At the RS-DDH level, rubidium hydrosulfide [P2_1/m, no. 11] (ε_biax = -1.5% in the (010) plane) shows a calculated smallest direct gap of 5.854 eV.
At the DFT-HSE06 level, LiHfIrSn [F-43m, no. 216] shows a calculated smallest direct gap of 2.916 eV.
According to HSE06@PBE, LiInS2 [I41/amd] has a calculated smallest direct gap of 2.450 eV. Measurements on LiInS2 (Pna21) find a band gap of 3.57 eV (298 K).
At the DFT-r2SCAN level, SrPbHf2O6 [Imm2, no. 44] (uniaxial strain ∥ [001]: +2%, transverse dimensions constant) shows a calculated smallest direct gap of 4.188 eV.
At the DFT-HSE06 level, MgZn5O6 [P3m1, no. 156] shows a calculated smallest direct gap of 2.751 eV.
According to DFT-HSE06, BaCaW2O8 [I-4m2, no. 119] has a calculated smallest direct gap of 6.178 eV.
According to RS-DDH, RbIrSe2 [R-3m, no. 166] (same cell size and shape as KIrSe2) has a calculated smallest direct gap of 1.874 eV.
According to DD-RSH-CAM, zinc oxide [P3m1, no. 156] has a calculated smallest direct gap of 3.782 eV. Experiment gives ZnO (P63mc) a band gap of 3.37 eV (300 K).
According to DFT-HSE06, MgBi2O6 [P-31m] has a calculated smallest direct gap of 1.756 eV. Experimentally, MgBi2O6 (P42/mnm) has an optical gap of 1.8 eV (at an unstated temperature, on a degenerate n-type polycrystal).
According to DFT-r2SCAN, anatase-type ZrO2 [I41/amd] (+1.2% biaxial strain in the (110) plane) has a calculated smallest direct gap of 4.655 eV. Experimentally, unstrained ZrO2 (monoclinic, P21/c) has a smallest direct gap of 5.3 eV (electron energy loss spectroscopy).
At the DFT (LDA) level, MgB2C2 [I4/mcm, no. 140] shows a calculated smallest direct gap of 1.369 eV.
At the r2SCAN+D3(BJ) level, ordered Cd0.125Zn0.875O [P3m1, no. 156] shows a calculated smallest direct gap of 0.586 eV.
According to r2SCAN0, CsKCd2P2 [P-3m1] has a calculated smallest direct gap of 1.932 eV.
At the HSE06+D3(BJ) level, VNO2F6 [Cmmm, no. 65] (under an applied pressure of 1 GPa) shows a calculated smallest direct gap of 5.207 eV.
According to DFT-HSE06, germanium dioxide [Ibam, no. 72] has a calculated smallest direct gap of 5.390 eV. In experiments on GeO2 (rutile, P42/mnm), the band gap is 4.68 eV (10 K, optical absorption).
At the HSEsol level, Ca4Bi2O [I4/mmm] shows a calculated smallest direct gap of 1.768 eV.
According to DFT-HSE06, SrWS4 [I4_1/a, no. 88] (same cell size and shape as CaWS4) has a calculated smallest direct gap of 1.969 eV.
At the ωB97X level, lanthanum lutetium oxide [Pnma, no. 62] (ε_biax = -1% in the (001) plane) shows a calculated smallest direct gap of 11.42 eV. When unstrained LaLuO3 (perovskite, Pnma) is measured, the optical gap is 5.6 eV.
According to PBE0-1/3, hexagonal gallium(II) sulfide (under +2.25% shear between [1-100] and [11-20]) has a calculated smallest direct gap of 4.077 eV. Experiment gives unstrained GaS (P63/mmc) a smallest direct gap of 2.92 eV (modulated reflectance at room temperature).
At the PBE0 level, ordered Cd0.25Zn0.75Te [R3m, no. 160] (uniaxial strain ∥ [11-20]: +4.5%, transverse dimensions constant) shows a calculated smallest direct gap of 2.321 eV.
At the AM05 level, ordered W0.5Mo0.5O3 [R3m, no. 160] shows a calculated smallest direct gap of 2.233 eV.
At the evGW@r2SCAN level, ordered In0.75Al0.25P [Pmm2, no. 25] (same cell size and shape as In3AlAs4) shows a calculated smallest direct gap of 1.173 eV. Measurements on In0.75Al0.25P (alloy, P63mc) find a band gap of 2.05 eV (nanostructure, 300 K, cathodoluminescence).
At the PBE0 level, tetragonal yttrium niobate [I4_1/a, no. 88] (ε_biax = +0.8% in the (001) plane) shows a calculated smallest direct gap of 6.361 eV. When YNbO4 (C2/c) is measured, the optical gap is 4.4 eV (at an unstated temperature, from Tauc plots of transmittance, on a single crystal).
According to DFT-HSE06, Ga2SbP [I-42d] has a calculated smallest direct gap of 1.566 eV.
According to DFT-HSE06, LiLaSn2O6 [R3] has a calculated smallest direct gap of 4.248 eV.
According to DD-RSH-CAM, KLiO [Cmce, no. 64] (under +2.25% shear between [100] and [010]) has a calculated smallest direct gap of 6.237 eV.
According to evGW0@r2SCAN, Cs2AgCl [P4/mmm, no. 123] has a calculated smallest direct gap of 3.005 eV.
According to evGW0@r2SCAN, AlB3N4 [P-4m2, no. 115] has a calculated smallest direct gap of 5.229 eV.
At the r2SCAN+rVV10 level, CdHg2MgS4 [Cm, no. 8] shows a calculated smallest direct gap of 0.994 eV.
According to HSEsol, WOCl4 [I4] (-0.5% biaxial strain in the (001) plane) has a calculated smallest direct gap of 2.937 eV.
According to DFT (LDA), KNa2CuO2 [I4/mmm] has a calculated smallest direct gap of 1.997 eV.
According to PBEsol+D3(BJ), ordered Mg0.75Zn0.25O [C2/m, no. 12] (ε_biax = +1.6% in the (010) plane) has a calculated smallest direct gap of 3.417 eV.